* Al1 Li1 Se4 Zn2 [I-42m, no. 121]: r²SCAN+rVV10 cell volume per atom 22.5 Å^3/atom
* Zr2Ir6B [Fm-3m]: DFT-r2SCAN cell volume per atom 14.6 Å^3/atom
* Ca2MnVO6 [P21/c]: DFT-r2SCAN cell volume per atom 10.4 Å^3/atom
* B1 F4 Li1 [I-4, no. 82]: PBE0 cell volume per atom 16.0 Å^3/atom; vs measured: B1 F4 Li1 (P3121): volume 12.67 Å³/atom (200 K, diffraction)
* Ba2 O4 Si1 [Cmcm, no. 63]: DFT-r2SCAN cell volume per atom 17.3 Å^3/atom; vs measured: Ba2 O4 Si1 (Pnma): volume 15.84 Å³/atom (diffraction)
* MnUO4 [Imma]: r²SCAN+U cell volume per atom 13.1 Å^3/atom; vs measured: volume 13.06 Å³/atom (diffraction)
* Cs1 F6 Ir1 [R-3, no. 148]: DFT-r2SCAN cell volume per atom 17.6 Å^3/atom
* Fe6 Ge6 Hf1 [P6/mmm, no. 191]: DFT-PBE cell volume per atom 13.8 Å^3/atom; vs measured: volume 13.48 Å³/atom (diffraction)